When KIBr₂ [P6₃/mmc] is calculated with DFT (LDA) (remark: without LO-TO splitting), the top zone-centre optical mode is 217 cm⁻¹.
We ran PET-OMAD-S (machine-learned potential) on Ti₂VC₂Si [P6₃mc] (remark: without LO-TO splitting) and found that its top zone-centre optical mode is 686 cm⁻¹.
We ran DFT-r2SCAN on Li₂TlAlSe₄ [I-4] (-2% biaxial strain in the (001) plane) (remark: without LO-TO splitting) and found that its top zone-centre optical mode is 380 cm⁻¹.
We ran SevenNet-l3i5 (machine-learned potential) on RbScSe2 [R-3m] (remark: without LO-TO splitting) and found that its top zone-centre optical mode is 251 cm⁻¹.
When Zn₄Cu [I4/mmm] (on the lattice of Pt4Cu) is calculated with DFT-HSE06 (remark: without LO-TO splitting), the top zone-centre optical mode is 175 cm⁻¹.
We ran MACE-MPA-0 (machine-learned potential) on HfTi₂Cr [Immm] (remark: without LO-TO splitting) and found that its top zone-centre optical mode is 185 cm⁻¹.
When ordered Ga₀.₅Al₀.₅P₀.₅Sb₀.₅ [Pmc2₁] is calculated with DFT-HSE06 (remark: without LO-TO splitting), the top zone-centre optical mode is 435 cm⁻¹.
When calcium selenogallate [I422] is calculated with PET-OMAD-S (machine-learned potential) (remark: without LO-TO splitting), the top zone-centre optical mode is 282 cm⁻¹.
In the lab, unstrained FeSi (cubic B20, P213) shows a highest zone-centre phonon of 436 cm⁻¹ (Raman scattering). We ran DFT-r2SCAN on iron monosilicide [Pm-3m] (+2% biaxial strain in the (001) plane) (remark: without LO-TO splitting) and found that its top zone-centre optical mode is 313 cm⁻¹.
We ran PET-MAD-S 1.6 (machine-learned potential) on ordered Mg₀.₅Cd₀.₅SiP₂ [I-4] (+1.2% biaxial strain in the (001) plane) (remark: without LO-TO splitting) and found that its top zone-centre optical mode is 464 cm⁻¹.
We ran DFT-r2SCAN on ordered Sr₀.₇₅Ca₀.₂₅O [Pm-3m] (remark: without LO-TO splitting) and found that its top zone-centre optical mode is 347 cm⁻¹.
When SrSb₂Sc₂O₇ [R32] is calculated with MACE-MPA-0 (machine-learned potential) (remark: without LO-TO splitting), the top zone-centre optical mode is 766 cm⁻¹.
When Ta₆CuSn [Pm-3] is calculated with SevenNet-0 (machine-learned potential) (remark: without LO-TO splitting), the top zone-centre optical mode is 190 cm⁻¹.
We ran DFT-PBEsol on Ba₂Li₂CoO₂Se₂ [I4/mmm] (remark: without LO-TO splitting) and found that its top zone-centre optical mode is 435 cm⁻¹.
When Zn₄InGaO₇ [P6₃/mmc] (-1.2% biaxial strain in the (0001) plane) is calculated with DFT-r2SCAN (remark: without LO-TO splitting), the top zone-centre optical mode is 644 cm⁻¹.
We ran HISS on BaScSiF [P4/nmm] (+0.75% biaxial strain in the (100) plane) (remark: without LO-TO splitting) and found that its top zone-centre optical mode is 327 cm⁻¹.
We ran DFT-r2SCAN on beta-bismuth tetratitanate (-2% biaxial strain in the (001) plane) (remark: without LO-TO splitting) and found that its top zone-centre optical mode is 907 cm⁻¹.
When NbCu [P4/mmm] is calculated with DFT-PBEsol (remark: without LO-TO splitting), the top zone-centre optical mode is 239 cm⁻¹.
We ran DFT-r2SCAN on FrRbK₂OBr₂ [I4mm] (remark: without LO-TO splitting) and found that its top zone-centre optical mode is 262 cm⁻¹.
When chalcopyrite CdSnP2 [I-42d] (+4.5% shear strain between [110] and [001]) is calculated with DFT-r2SCAN (remark: without LO-TO splitting), the top zone-centre optical mode is 346 cm⁻¹.
When nickel monoaluminide [Pmmn] is calculated with PET-MAD-S 1.6 (machine-learned potential) (remark: without LO-TO splitting), the top zone-centre optical mode is 399 cm⁻¹.
When V₄AlSnC₂ [P-6m2] is calculated with DFT-r2SCAN (remark: without LO-TO splitting), the top zone-centre optical mode is 669 cm⁻¹.
In experiments on unstrained ZnTe (zinc blende, F-43m), the highest zone-centre phonon is 177 cm⁻¹ (single crystal, 300 K, off-resonance Raman). When hexagonal zinc telluride [P6₃mc] (+2% biaxial strain in the (11-20) plane) is calculated with bond-order (force field) (remark: without LO-TO splitting), the top zone-centre optical mode is 236 cm⁻¹.
When TaWAu₈ [Cmmm] is calculated with PET-OMAD-S (machine-learned potential) (remark: without LO-TO splitting), the top zone-centre optical mode is 171 cm⁻¹.
When B₇N₄As₃ [I-4m2] is calculated with DFT-PBEsol (remark: without LO-TO splitting), the top zone-centre optical mode is 985 cm⁻¹.
We ran PET-MAD-S 1.6 (machine-learned potential) on ScTa5 [Cmmm] (remark: without LO-TO splitting) and found that its top zone-centre optical mode is 216 cm⁻¹.
When ordered BeZnS₀.₅Te₁.₅ [Pmm2] is calculated with BLYP+D4 (remark: without LO-TO splitting), the top zone-centre optical mode is 516 cm⁻¹.
We ran DFT-PBEsol on GaAl3As2PSb [Pm] (+1% biaxial strain in the (001) plane, other dimensions held) (remark: without LO-TO splitting) and found that its top zone-centre optical mode is 397 cm⁻¹.
We ran PET-OMAD-S (machine-learned potential) on Y₂InSn [Amm2] (remark: without LO-TO splitting) and found that its top zone-centre optical mode is 170 cm⁻¹.
We ran optPBE-vdW on FeRh₃Al₂ [P4/mmm] (remark: without LO-TO splitting) and found that its top zone-centre optical mode is 363 cm⁻¹.
When MnCoPtAl [F-43m] is calculated with DFT-PBEsol (remark: without LO-TO splitting), the top zone-centre optical mode is 308 cm⁻¹.
When cooperite (platinum(II) sulfide) is calculated with DFT-r2SCAN (remark: without LO-TO splitting), the top zone-centre optical mode is 473 cm⁻¹.